BaTi2O5 [C2] / derived from the RPA on formation and cohesion (on PBEsol's orbitals) / formation energy per oxygen atom in the random phase approximation -5.24 eV
orthorhombic NaNiSn [Pnma, no. 62] / r²SCAN / formation energy -0.1 eV atom⁻¹
trigonal trimagnesium dibismuthide / GGA-PBE / incompressibility 36 GPa [measured: bulk modulus = 37 GPa (trigonal CaAl2Si2-type, 300 K, equation of state fit to powder XRD)]
Ba3Al2Si3 [P-62c] / r²SCAN / crystallographic density D_x 3.60 g/cc / ΔE vs. competing phases 117 meV per atom / energy of cohesion 3.78 eV atom⁻¹ / density of states at the Fermi level 0.40 per eV per atom
CaWO4 [I41/a] / G0W0 with spin-orbit coupling / computed bandgap energy 6.5 eV
Mn(HCO3)2 [C2/c], double counting: following, kelvin: 600 / PBEsol+DMFT at 600 K, paramagnetic / computed energy gap of the paramagnetic state from dynamical mean-field theory 5.3 eV / largest long-lived local moment of the paramagnet along a single axis from dynamical mean-field theory 4.9 μB / largest instantaneous local magnetic moment along one axis from DMFT 4.90 μB
hexagonal ReMnSi [P-62m, no. 189] / r²SCAN / magnetization μ_0M (r2SCAN) 0.00 T
stannite Cu₂HgSnSe₄ [I-42m, no. 121] / HSE / net spin moment 0.0 μ_B/atom
rhombohedral Pd₂HgSn₃ [R3m, no. 160] / r²SCAN / incompressibility 87 GPa
hexagonal KAuTe [P6₃/mmc, no. 194] / HSEsol / crystallographic density D_x 6.59 g/cc / ΔE vs. competing phases -63 meV per atom
Co2O3 [C2/m], element: Co / PBEsol+U+V (U and V by linear response) / maximum local magnetic moment (PBEsol+U+V) 2.70 μB
V2Ni3Ge [P63/mmc] / r²SCAN / crystallographic density D_x 8.01 g/cc / ΔE vs. competing phases 34 meV per atom / energy of cohesion 4.81 eV atom⁻¹ / density of states at the Fermi level 0.48 per eV per atom
trigonal Sc₂Ti₂B₅C [P-3m1, no. 164] / r²SCAN / average volume per atom 10 A^3/atom
hexagonal LiAlC [P6₃mc, no. 186] / HSE / computed E_g (direct) 3.96 eV
orthorhombic La₂NiAs₂ [Ibam, no. 72] / GGA-PBE / formation energy -1.2 eV atom⁻¹
triclinic Ba₃Si₂B₆O₁₆ [P-1, no. 2] / r²SCAN / average volume per atom 11 A^3/atom [measured: volume = 11.49 Å³/atom (298 K, diffraction)]
cubic NaBaFe₂O₆ [Fm-3m, no. 225] / r²SCAN / site magnetic moment (max.) 2.99 μB / magnetisation μ_0M 0.81 T / abs((N_↑ − N_↓)/(N_↑ + N_↓)) at E_F 47 % / lowest energy among non-FM spin configurations, referenced to FM 84 meV per magnetic atom
MnGa [Pmma] / r²SCAN / formation energy -0.2 eV atom⁻¹
orthorhombic Y₂Au₂Zn [Immm, no. 71] / r²SCAN / shear elastic modulus 21 GPa / Young's modulus E 58 GPa
CsFeI4 [I-4] / r²SCAN+U+rVV10 / site magnetic moment (max.) 3.82 μB / magnetisation μ_0M 0.00 T / lowest energy among non-FM spin configurations, referenced to FM -14 meV per magnetic atom
CsKLaNbO5 [P4/nmm] / r²SCAN / formation energy -2.9 eV atom⁻¹
monoclinic Tm₂Ir₃Cu [Cm, no. 8] / r²SCAN (remark: 4f moments left out) / net spin moment 0.0 μ_B/atom
cubic Gd₄Mg₅Ag₇ [P-43m, no. 215] / GGA-PBE / site magnetic moment (max.) 7.04 μB / magnetisation μ_0M 0.97 T / abs((N_↑ − N_↓)/(N_↑ + N_↓)) at E_F 15 % / lowest energy among non-FM spin configurations, referenced to FM 2 meV per magnetic atom
cubic FeCoAl₂ [Fm-3m, no. 225], ISPIN = 1 / r²SCAN / shear elastic modulus 141 GPa / Young's modulus E 343 GPa
rhombohedral NaLi₆NbO₆ [R-3m, no. 166] / r²SCAN / formation energy -2.3 eV atom⁻¹
TiRh2Al2 [P4/mmm] / r²SCAN / crystallographic density D_x 7.18 g/cc / energy of cohesion 5.50 eV atom⁻¹ / density of states at the Fermi level 0.356 per eV per atom
perovskite terbium orthochromite / GGA-PBE / formation energy -2.8 eV atom⁻¹
trigonal V₂H₂O [P-3m1, no. 164], ISPIN = 1 / r²SCAN / formation energy -0.8 eV atom⁻¹
tetragonal Mn₂Co₂RhSb [P4mm, no. 99] / r²SCAN / net spin moment 1.7 μ_B/atom
MnSe2O5 [C2/c] / PBEsol+DMFT at 600 K / magnetic-ion contribution to the states at the poorer edge of the DMFT gap (0 if there is no gap or a wide band sets it) 2 % / DMFT average long-lived local moment per Mn atom 4.9 μB
monoclinic Na₃Fe(PO₄)₂ [C2/m, no. 12] / r²SCAN / average volume per atom 11 A^3/atom
tetragonal Y₂ScAs₂ [P4/mbm, no. 127] / r²SCAN / net spin moment 0.1 μ_B/atom